Calculated properties

PET-OMat-S (machine-learned potential) predicts that Ag3Cu3Sn2 [R3m] (at 6 GPa) has a cell volume per atom of 16.1 Å³/atom. MS1 predicts that V2PdLi [P4/mmm] has an enthalpy of formation of 0.02 eV atom⁻¹. PBEsol+SOC predicts that trigonal Ce₂S₂Te [P-3m1] (on the lattice of Lu2S2Te) has a maximum atom-resolved spin moment of 0.805 μ_B and a maximum absolute local orbital moment of 0.791 μ_B. DFT-LDA predicts that Bi6Se4S2Te3 [P-1] (remark: doubtful: it includes the strain energy of another functional's geometry) has an E − E(Cm ordering) of 0.388 meV/atom. hybrid DFT (HSE06) gives rhombohedral BiLuMg₂O₆ [R3] a cell volume per atom of 12.0 Å³/atom. PET-OMat-S (machine-learned potential) predicts that tetragonal VBa₂O₄ [I4/mmm] has a min. optical phonon freq. at Γ (imag. as negative) of 95.16 cm-1. vdW-DF2 gives monoclinic CoAsO₄ [P2/m] an enthalpy of formation of -1.04 eV atom⁻¹. DFT (r2SCAN) predicts that Sn4H8N2S2 [C2/c] has a CBM effective mass of 0.68 mₑ. vdW-DF3-opt1 predicts that SrS3 [Aea2] (-2.4% biaxial strain in the (001) plane) has a CBM effective mass of 0.71 mₑ. rVV10 gives trigonal ZrHfS₂Se₂ [P3m1] an E − E(Cm ordering) of 0.034 meV/atom. MS-PBEl predicts that rhombohedral Y₄As₃ [R-3m] (at 4 GPa) has a density of states N(E) averaged over approximately EF ± 0.2 eV of 0.366 states/eV per atom. hybrid DFT (HSE06) predicts that hexagonal RuTi₂C [P6₃/mmc] has a cell volume per atom of 12.4 Å³/atom. PET-MAD-S 1.6 (machine-learned potential) predicts that monoclinic TiZrHf₂O₈ [Pm] (+3% uniaxial strain along [001], other dimensions held) has a strain energy of 7.102 meV/atom and a uniaxial tensile stress (negative in compression) of 3.867 GPa. HSE06+D3(BJ) gives monoclinic Ti₄Se₅S₃ [Pm] an enthalpy of formation of -1.39 eV atom⁻¹. r2SCAN+SOC predicts that hexagonal CuTlO₂ [P6₃/mmc] has a density of states N(E) averaged over approximately EF ± 0.2 eV of 0.504 states/eV per atom. DFT (r2SCAN) gives In7P3As3Sb [Imm2] a cell volume per atom of 28.2 Å³/atom. DFT (r2SCAN) predicts that Ir7Hg [Fm-3m] (-0.5% biaxial strain in the (111) plane) has a reflectance at 589 nm of 75.66 %, a RI at 589 nm of 2.411, an optical extinction coefficient at a wavelength of 589 nm of 5.290, a RI at 193 nm of 1.185 and an optical extinction coefficient at a wavelength of 193 nm of 1.826. rVV10 predicts that triclinic C₉H₇As₃ [P-1] has an enthalpy of formation of 0.30 eV atom⁻¹. hybrid DFT (HSE06) gives CaCrBr6 [R-3] a magnetic moment per atom of 0.25 μB/atom. DD-RSH-CAM gives monoclinic N [C2/m] (at 1.5 GPa) a calculated smallest valence-to-conduction band gap at the same k-point of 14.51 eV. Experimentally, N2 (Pa-3) has an optical gap of 8.5 eV (film, 6 K, VUV absorption). DFT (PBEsol) gives cubic GaCo₆MgC₂ [Fm-3m] (+3% uniaxial strain along [111]) a magnetic moment per atom of 0.09 μB/atom. MACE-MPA-0 (machine-learned potential) gives ThCr2Si2-type Co₂NpSi₂ (remark: not the ground state) a C44 of 67.35 GPa, a Voigt-Reuss-Hill Poisson ratio ν_VRH of 0.281, a vL (polycrystal) of 4.555 km/s, a vt (polycrystal) of 2.515 km/s and a Debye temperature from elastic wave velocities of 338.6 K. hybrid DFT (HSE06) gives rhombohedral Ta₅C₄N [R-3m] a density of states N(E) averaged over approximately EF ± 0.2 eV of 0.299 states/eV per atom. DFT (PBEsol) predicts that tetragonal Co₅Fe₄ [I4/mmm] has a bulk modulus B0 of 222 GPa.